Computed values

Crystal	Space group	Case	Functional	Remark	Result	experiment
K2PdBr4	P4/mmm	-	DFT (r2SCAN)	-	theoretical density 3.516 g/cm³; average distance from each atom to its closest neighbor 2.729 Å; a 7.446 Å; lattice parameter c 4.295 Å; first-shell ⟨d⟩ at the Br site 2.460 Å	density = 3.559 g/cm³, a = 7.409, c = 4.309 Å (X-ray diffraction)
calcite CaCO3	R-3c	-	DFT (PBEsol)	-	calculated lowest direct bandgap 5.136 eV	-
Ga2AlPSb2	I-4m2	-	PET-OMat-S (machine-learned potential)	-	bulk modulus B 52 GPa	-
B2PSb	R3m	-3% uniaxial strain along [0001]	DFT (PBEsol)	-	conduction-band effective mass 0.34 m₀	-
WIr2Ag	P4/mmm	-	DFT (PBEsol)	-	lowest optical phonon frequency at Γ (imaginary shown as negative) 99.92 cm⁻¹; phonon-limited basal-plane resistivity at 300 K 13.11 μΩ-cm; c-axis ρe-ph at 300 K 23.12 μΩ-cm; electron-phonon coupling strength λ 0.647; electron mean free path λ (300 K) 4.827 nm	-
B1 ScN	-	ε = +2.4% along [110], all other strain components zero	PET-MAD-S 1.6 (machine-learned potential)	-	E_strain 7.991 meV per atom; uniaxial stress (tension positive) 9.360 GPa	-
RbK3Br4	Pm-3m	-	DFT (PBEsol)	-	calculated VBM–CBM gap 4.26 eV	-
rock salt HfN	-	-	DFT (PBE)	-	E_f -1.75 eV per atom	formation enthalpy = -369.2 kJ/mol, or -1.9132 eV/atom (298.15 K)
BaAlGeH	P3m1	+2% biaxial strain in the (0001) plane, other dimensions held	LDA (VWN)	-	calculated VBM–CBM gap 0.60 eV	-
NaCl-type BaS	-	-	DFT (LDA)	-	bulk modulus B 51 GPa	bulk modulus = 55.1 GPa (high-pressure X-ray diffraction)
D019 Mg3Cd	-	-	DFT (PBEsol)	doubtful: the k-mesh, or the interpolation on it, may be too coarse	DOS within ~0.4 eV of EF 0.320 states/eV per atom	-
ScAl2N3	P3m1	ε = +3% along [0001], all other strain components zero	GLLB-SC	-	calculated VBM–CBM gap 5.16 eV	-
D022 TiAl3	-	at p = 3 GPa	rVV10	-	DOS within ~0.2 eV of EF 0.428 states/eV per atom; average electron speed at the Fermi level 4.662 10⁵ m/s	-
hcp Y	P6_3/mmc	-	PW91	without LO-TO splitting	ω_max(Γ) 148 cm⁻¹	-
ScGaAl2N4	P-42m	+3.6% biaxial strain in the (001) plane	hybrid DFT (HSE06)	-	calculated lowest direct bandgap 4.411 eV	-
D022 VAl3	I4/mmm	-	SCAN	-	DOS within ~0.4 eV of EF 0.202 states/eV per atom	-
YGa2	P6/mmm	-	DFT (PBEsol)	-	in-plane ρ0 × λ (⊥ c) 13.27 10⁻¹⁶ Ω m²; ρ0 × λ (∥ c) 17.39 10⁻¹⁶ Ω m²	-
L10 PdCd	-	-	MS2	-	calculated VBM–CBM gap 0.00 eV	-
B2 ZrRu	Pm-3m	at 8 GPa	DFT (r2SCAN)	-	average volume per atom 16.7 Å³ per atom	ZrRu (Pm-3m) at ambient pressure: volume = 17.16 Å³/atom (diffraction)
TiMoC	R3m	on the lattice of TiTaC	DFT (PBEsol)	-	in-plane ρ0 × λ (⊥ c) 15.09 10⁻¹⁶ Ω m²; ρ0 × λ (∥ c) 12.20 10⁻¹⁶ Ω m²	-
MgAl2O4 spinel	-	-	PBE0@PBE	-	calculated VBM–CBM gap 7.79 eV	-
tetragonal PbTiO3	P4mm	-3% (001) biaxial strain	hybrid DFT (HSE06)	-	calculated VBM–CBM gap 3.02 eV	-
Zn3CdTe4	P-43m	-	DFT (PBEsol)	-	modulus of rigidity (Hill average) 20.65 GPa; polycrystalline Young's modulus (Hill) 54.23 GPa; max. Γ phonon freq. (computed cell) 179.6 cm⁻¹; energy of mixing ΔE_mix (reference states: CdTe and ZnTe, both in space group F-43m) 9.828 meV per atom; ν (Hill average) 0.313; longitudinal acoustic velocity (polycrystalline average) 3.630 km/s	-
hexagonal MoP	-	-	DFT (PBE)	-	E_f -0.67 eV per atom	-
Zr2RuC	P6_3/mmc	-	DFT (PBEsol)	-	DOS within ~0.2 eV of EF 0.677 states/eV per atom; modulus of rigidity (Hill average) 81.84 GPa; polycrystalline Young's modulus (Hill) 214.6 GPa; elastic tensor component C11 306.7 GPa; elastic tensor component C12 102.0 GPa; elastic tensor component C13 135.5 GPa	-
rutile-type OsO2	-	+2% (001) biaxial strain	DFT (PBE)	-	calculated VBM–CBM gap 0.00 eV	-
LiIrGa2	Fm-3m	-	DFT (LDA)	-	DOS within ~0.2 eV of EF 0.379 states/eV per atom; average electron speed at the Fermi level 8.255 10⁵ m/s	-
Cs2AuSbCl6	Fm-3m	-	optB88-vdW	-	E_f -1.42 eV per atom	-
NiSi3P4	I-42m	-1.5% (001) biaxial strain	DFT (LDA)	-	average volume per atom 16.6 Å³ per atom	unstrained NiSi3P4 (I-42m): volume = 17.22 Å³/atom (diffraction)
Ti2NbRu3	P4/mmm	-	DFT (r2SCAN)	-	ρ0 × λ (∥ c) 26.21 10⁻¹⁶ Ω m²	-
LuAl2	Fd-3m	using the YAl2 cell parameters	DFT (PBEsol)	-	average distance from each atom to its closest neighbor 2.919 Å; mean bond length between the Lu site and its 16 nearest neighbours 3.273 Å	-
AlAs	-	uniaxial [001] strain of +1.5%	PBE0	-	calculated VBM–CBM gap 2.74 eV	unstrained AlAs (F-43m): band gap = 2.16 eV